Computed values

B4P2AsSb in Cm, (010) surface, 5.0 Å film by DFT-r2SCAN (remark: doubtful: the cell isn't fully relaxed) => electron affinity 5.3 eV
Ge2Te3 in R-3m, (11-20) surface, 4.1 Å film by DFT (LDA) (remark: doubtful: it includes the strain energy of another functional's geometry) => surface energy 0.4 J/m2
Mn₆BGe₂ in P31m, No. 157, neutral Ge-site vacancy, 27-atom cell, μi = μi(pure element) by PET-OMat-S (machine-learned potential) => formation energy 2.3 eV
Ir₃MgSr₂Sb₄ in C222, No. 21 by mBEEF => density of states within about 0.4 eV of the Fermi level 0.503 states/eV per atom
Pb₈S₂TeSe₅ in I4/mmm, No. 139 by MACE-MPA-0 (machine-learned potential) => volume 30 Å³/atom
BaAg2GaGe in P4/nmm, (100) surface, 6.8 Å film by HSEsol => work function 3.3 eV
AlYCO in R3̄m, No. 166, neutral antisite Al on the Y sublattice (next to 6 O), simulation box of 32 atoms by DFT-r2SCAN => mean outward shift of the defect site's first shell of neighbours -0.246 Å, largest shift of a host atom 0.254 Å
Ti₆NO₂ in P3̄1m, No. 162 by MACE-MPA-0 (machine-learned potential) => volume 12 Å³/atom
fluorite-type platinum dialuminide(311) surface, 3.6 Å thick film by DFT-HSE06 => calculated band gap 0.0 eV; vs measured: bulk PtAl2 (Fm-3m): band gap 0 eV (a metal, no gap)
ZrHf₂Mg in P4mm, No. 99 by PET-OMAD-S (machine-learned potential) => elastic constant C44 54.52 GPa, Poisson's ratio (Hill average) 0.297, longitudinal speed of sound in a polycrystal 3.718 km/s, transverse speed of sound in a polycrystal 1.998 km/s, elastic Debye temperature 237.5 K
lithium indium pyrophosphate in P2₁, No. 4, Na substituting for Li, sublattice concentration 1/6 by DFT-r2SCAN (remark: doubtful: the cell isn't fully relaxed) => substitution energy 0.2 eV
Pd₇W in I4/mmm, No. 139 by EAM (force field) => bulk modulus 174 GPa
BaMgGe in P213, (110) surface, 15.3 Å film by DFT-r2SCAN => electron affinity 2.1 eV
Al₂In₃N₃P₂(010) surface in Cm, No. 8, 7.2 Å thick film by HSEsol => calculated band gap 1.7 eV
La₂O in P4/mmm, No. 123 by DFT-r2SCAN => lattice constant a 3.671 Å, lattice constant c 5.136 Å, density 7.047 g/cm³, mean distance to the nearest neighbour 2.577 Å, shortest distance between two atoms 2.568 Å
VZr₂NaF₁₁ in C2/m, No. 12, Ta substituting for vanadium, sublattice concentration 1/4 by DFT-HSE06 => calculated widest gap near the Fermi level 1.814 eV, calculated gap between filled and empty levels 1.124 eV, net spin moment of the cell 6 μB, largest spin moment on one atom 2.457 μB
CuRu₆Ta₅ in Immm, No. 71 by DFT-PBEsol => density of states within about 0.4 eV of the Fermi level 0.749 states/eV per atom
Mg5Rh4Pd in P4/mmm by r2SCAN+rVV10 (remark: doubtful: it includes the strain energy of another functional's geometry) => formation energy -0.5 eV/atom
Ni2Mo3O8 in P63mc by TM => largest spin moment on one atom 1.618 μB; vs measured: ordered moment 1.47 μB (hexagonal, polar honeycomb M2Mo3O8 type, single crystal, for Ni, 2 K, single-crystal neutron diffraction)
Rh₂Mn₃Se₈ in C2/m, No. 12, Co substituting for Rh, sublattice concentration 1/4 by DFT-PBEsol (remark: not the ground state) => density of states within about 0.4 eV of the Fermi level 0.527 states/eV per atom, spin polarisation near the Fermi level -13.00 %, net spin moment of the cell 21.35 μB, largest spin moment on one atom 4.074 μB
AlGa₂LaMg in I4̄m2, No. 119, neutral Ga-site vacancy, simulation box of 25 atoms by DFT-PBEsol => density of states within about 0.4 eV of the Fermi level 0.391 states/eV per atom
L12 Rh₃Ta, Ag substituting for Ta, sublattice concentration 1/8 by DFT-r2SCAN => lattice constant a 3.867 Å, mean distance from the doped site to its 12 nearest neighbours 2.770 Å, change in volume per atom 0.221 %
CdBeO₂ in I4̄2d, No. 122, N substituting for O, 12.5% N substitution by DFT-r2SCAN => net spin moment of the cell 1 μB, largest spin moment on one atom 0.541 μB
V6PtNi in Pm-3, neutral Ni-on-Pt antisite, 32-atom cell by vdW-DF2 => density of states within about 0.4 eV of the Fermi level 1.338 states/eV per atom
InCaClBr₂(100) surface in Cmcm, No. 63, 8.5 Å thick film by PET-OMAD-S (machine-learned potential) => surface energy 0.3 J/m2
Sn₂Y₃Ge₂ in Cmcm, No. 63 by DFT (LDA) (remark: doubtful: it includes the strain energy of another functional's geometry) => energy of mixing from Y3Ge4 and Y3Sn4 in the Cmcm structure -2.368 meV/atom
caesium peroxide(110) surface in Cmce, No. 64, 13.3 Å thick film by HSE12s => electron affinity 0.7 eV
BiSc₄Sb₂ in I4̄2d, No. 122, neutral native Sc interstitial, simulation box of 28 atoms by DFT-PBEsol => density of states within about 0.4 eV of the Fermi level 0.958 states/eV per atom
Pt₂HfO₆ in P3̄1m, No. 162 by DFT-PBEsol (remark: doubtful) => mean electron effective mass 0.79 m_e
Al₈Zr₃Y in P3m1, No. 156, Ti substituting for Zr (next to 12 Al, 3 Y and 1 Zr), 16.7% Ti substitution by DFT-r2SCAN => density of states within about 0.4 eV of the Fermi level 0.405 states/eV per atom
BiLaO₄(001) surface in C2/c, No. 15, 8.3 Å thick film by DFT-PBEsol => electron affinity 5.1 eV
CoRh₂Fe in I4̄m2, No. 119, neutral Co-site vacancy, 32-atom cell, μi = μi(pure element) by optPBE-vdW (remark: doubtful: it includes the strain energy of another functional's geometry) => formation energy 1.3 eV